Computed values

compound & space group & system & method & remark & result & expt. \\
\hline
β-trisilicon tetranitride(0001) surface & - & film 5.9 angstroms in thickness & DFT-PBE & - & ionization potential 6.16 eV & - \\
Pt$_{2}$GeSi & Pmn2$_{1}$ & - & DFT (LDA) & - & density of states within about 0.2 eV of the Fermi level 0.234 states/eV per atom & - \\
PbSb2O6-type strontium metaantimonate & - & - & HSEsol & - & theoretical band gap 4.65 eV & band gap = 5.0 eV (powder, optical) \\
Mo$_{3}$WS$_{5}$Se$_{3}$ & Pm & - & rev-vdW-DF2 & - & formation energy -0.88 eV per atom & - \\
AlGa$_{3}$InP$_{4}$As & Cm & - & PET-OMat-S+D3(BJ) (machine-learned potential) & - & shear modulus (Hill average) 42.73 GPa; Young's modulus (Hill average) 108.0 GPa; highest zone-centre vibration of the computed cell 438.1 cm⁻¹; energy of mixing from Ga4AlP4As and In4AlP4As in the Cm structure 6.360 meV/atom; Poisson's ratio (Hill average) 0.264; Vickers hardness (empirical estimate) 6.452 GPa & - \\
K3GaCl6 & Fm-3m & - & WC & - & volume 28.6 Å³ per atom & - \\
hcp cobalt metal(0001) surface & P6$_{3}$/mmc & film 10.1 angstroms in thickness & WC & doubtful: it includes the strain energy of another functional's geometry & surface energy 2.50 J/m² & Co (β (HCP), P63/mmc): mean surface energy = 2.1 J/m² \\
cubic indium mononitride(110) surface & - & film 3.5 angstroms in thickness & DFT-PBE & doubtful: it includes the strain energy of another functional's geometry & surface energy 1.09 J/m² & - \\